Formula & Space group & System & Functional & Remark & Result & measured \\
\hline
GaAsP2 & - & sheet, -0.75% uniaxial strain along a shortest lattice vector & HSE06@PBE & - & theoretical minimum direct band gap 1.099 eV & - \\
WMoO$_{6}$ & Fm$\bar{3}$m & - & PET-OMat-S (machine-learned potential) & - & B$_{0}$ 205 GPa & - \\
Ga$_{3}$AlP$_{4}$ & P$\bar{4}$m2 & - & PBEsol+D3 & - & cell volume per atom 20.2 Å^3/atom & - \\
IrNi$_{3}$Si$_{4}$ & Cc & +1.6% [001] uniaxial strain & GGA-PBEsol & - & cell volume per atom 12.5 Å^3/atom & - \\
W$_{2}$S$_{3}$Se & P3m1 & -2.4% (0001) biaxial strain & PBE+D3(BJ) & - & out-of-plane strain ε$_{⊥}$ for the (0001) orientation 0.827 % & - \\
In$_{3}$GaN$_{4}$ & P3m1 & - & GGA-PBEsol & - & cell volume per atom 14.5 Å^3/atom & - \\
Ru$_{3}$Ni & Immm & - & LDA & - & near-Fermi-level density of states (DOS, window half-width ≈ 0.2 eV) 1.117 states/eV per atom; mean Fermi speed 3.463 10⁵ m/s & - \\
Y$_{2}$CoZn$_{4}$Pb$_{4}$ & Pmm2 & +2% (010) biaxial strain & PET-OMat-S (machine-learned potential) & - & cell volume per atom 22.8 Å^3/atom & - \\
zinc-blende InP & F-43m & -1% uniaxial strain along [111] & GGA-PBEsol & - & m$_{e}$* 0.05 m_e & unstrained InP (F-43m): electron mass = 0.077 m_e (at Γ) \\
SnZnS$_{2}$ & Pm & - & LDA & without LO-TO splitting & ω$_{max}$(Γ) 337 cm⁻¹ & - \\
InAlNSb & P3m1 & +3% shear, axes [11$\bar{2}$0] and [1$\bar{1}$00] & GGA-PBEsol & - & mean NN distance 2.150 Å; shortest N–X distance (X in the first shell) 1.863 Å; maximum first-shell N–neighbour separation r$_{max}$ 1.863 Å & - \\
Dy$_{8}$CoGa$_{3}$ & P6$_{3}$mc & - & GGA-PBE & - & cell length a 10.02 Å; lattice constant c 6.931 Å & a = 10.014, c = 6.871 Å (Pr8CoGa3 type) \\
Ge$_{2}$Bi$_{2}$Te$_{5}$ & R3m & -1.5% [1$\bar{1}$00] uniaxial strain & LDA & doubtful: the gap is so narrow that the bands may be crossed or inverted & theoretical minimum direct band gap 0.313 eV & - \\
InAlPSb & Pmm2 & - & GGA-PBEsol & - & softest optical mode frequency at q = 0 (negative if unstable) 62.76 cm⁻¹ & - \\
CdCuV$_{2}$O$_{7}$ & C2 & - & LDA & - & theoretical E$_{gap}$ 0.00 eV & - \\
Nb$_{2}$B & I4/mcm & - & GGA-PBEsol & - & D$_{calc}$ 8.111 g/cc; mean NN distance 2.455 Å; cell length a 5.745 Å; lattice constant c 4.878 Å; average Nb-site bond length (15 nearest neighbors) 2.844 Å & - \\
CuMnO$_{2}$ & P$\bar{1}$ & - & GGA-PBE & - & m$_{e}$* 0.90 m_e & - \\
Zn$_{7}$SnS$_{4}$Se$_{4}$ & Cmmm & - & MACE-MPA-0 (machine-learned potential) & - & softest optical mode frequency at q = 0 (negative if unstable) -111.1 cm⁻¹ & - \\
Al$_{3}$P$_{2}$As & Imm2 & - & revPBE & doubtful & m$_{e}$* 0.33 m_e & - \\
Rb3PdCoO4 & Cmcm & - & PBE+U & - & net spin moment 0.00 μ_B/atom & - \\
ε-GaSe & - & - & PET-OMat-S+D3(BJ) (machine-learned potential) & - & cell volume per atom 24.5 Å^3/atom & volume = 24.14 Å³/atom (diffraction) \\
Mg$_{2}$CdZnO$_{4}$ & P3m1 & +2.4% (11$\bar{2}$0) biaxial strain & GGA-PBE & - & cell volume per atom 13.7 Å^3/atom & - \\
Ga$_{2}$AlSb$_{3}$ & Imm2 & +2.4% (001) biaxial strain & GGA-PBE & - & cell length a 4.511 Å; lattice parameter b 13.51 Å; lattice constant c 6.079 Å; D$_{calc}$ 4.765 g/cc; mean NN distance 2.716 Å; shortest Ga–X distance (X in the first shell) 2.714 Å & - \\
Cu2ScAlO4 & C2/m & +1% uniaxial strain along [010], other dimensions held & r²SCAN & - & m$_{e}$* 0.66 m_e & - \\